Compound & Symmetry & System & Functional & Remark & εs & lab value \\
\hline
chalcopyrite CuBSe2 & - & +1.5% biaxial strain in the (001) plane, other dimensions held & DFT (PBEsol) & - & 11.0 & - \\
triclinic Si3GeN4O2 & P1, No. 1 & - & DFT (r2SCAN) & - & 6.7 & - \\
monoclinic Zn2CdMgBa2Se6 & C2/m, No. 12 & - & DFT (PBEsol) & - & 16.0 & - \\
rhombohedral AlCdPSe & R3m, No. 160 & - & DFT (PBEsol) & - & 10.8 & - \\
monoclinic Nb3LiO8 & Cm, No. 8 & - & DFT (r2SCAN) & - & 28.7 & Nb3LiO8 (P21/c): static permittivity = 34 (ceramic, at microwave frequency) \\
monoclinic PtCl3I & C2/m, No. 12 & - & r²SCAN+D3(BJ) & doubtful & 10.0 & - \\
Rb2MgGeTe4 & I-42m & - & DFT (r2SCAN) & doubtful & 8.5 & - \\
monoclinic PbAg2O2 & C2/c, No. 15 & - & DFT (PBEsol) & - & 13.5 & - \\
rhombohedral Ga2AlLaO6 & R-3, No. 148 & - & DFT (r2SCAN) & - & 14.9 & - \\
monoclinic Bi2Se3 & P2_1/m, No. 11 & -1.5% biaxial strain in the (100) plane & DFT (PBEsol) & doubtful & 48.4 & unstrained Bi2Se3 (rhombohedral tetradymite, R-3m): static permittivity = 113 (in the basal plane) \\
vacancy-ordered double perovskite HfCs2Cl6 & - & - & SG4 & - & 7.4 & - \\
BaSr3SbBr5 & Imm2 & -2.4% biaxial strain in the (010) plane, other dimensions held & DFT (r2SCAN) & - & 8.0 & - \\
monoclinic BiYLi2Te4 & P2/m, No. 10 & - & DFT (r2SCAN) & - & 59.9 & - \\
cubic TiCsFrCl6 & F-43m, No. 216 & - & r²SCAN+D3(BJ)-ATM & - & 5.8 & - \\
orthorhombic Bi2OTe2 & Cmc2_1, No. 36 & - & DFT (PBEsol) & doubtful & 68.7 & - \\
trigonal MoAl2Sr3O9 & P-3m1, No. 164 & - & r²SCAN+D3(BJ)-ATM & - & 24.5 & - \\